Task: estimate the DFT (PBE) result for ScAlBN3 (P3m1).
Answer: calculated band gap E_g 2.18 eV

Task: estimate the HSE06@PBE result for WMoSeTe3 (P3m1, no. 156).
Answer: calculated band gap E_g 1.05 eV

Task: estimate the PBE0@PBE result for cinnabar-type HgTe (at a pressure of 1 GPa).
Answer: calculated band gap E_g 1.45 eV
Measurements on HgTe (F-43m) at ambient pressure find a band gap of 0.0 eV (300 K).

Q: What does HSEsol give for Pb2SSe (R-3m, no. 166)?
A: The calculated band gap E_g is 0.80 eV.
In experiments on PbS0.5Se0.5 (alloy, Fm-3m), the band gap is 0.33 eV (300 K).

Q: What does GW (G0W0@PBE) give for CsRbI2 (P-3m1) (on the lattice of CsRbBr2)?
A: The calculated band gap E_g is 6.32 eV.

Q: What does PBE0@PBE give for NaHSeO4 (P21/c, no. 14)?
A: The calculated band gap E_g is 6.57 eV.

Task: estimate the mBJ result for chalcopyrite MgSiP2 (+3% isotropic strain within the (001) plane).
Answer: calculated band gap E_g 1.89 eV
Experimentally, unstrained MgSiP2 (chalcopyrite, I-42d) has a band gap of 2.03 eV (298 K, pseudodirect, E perpendicular to c, photoconductivity).

Task: estimate the HSE06 hybrid DFT result for CuO (P63mc, no. 186).
Answer: calculated band gap E_g 0.00 eV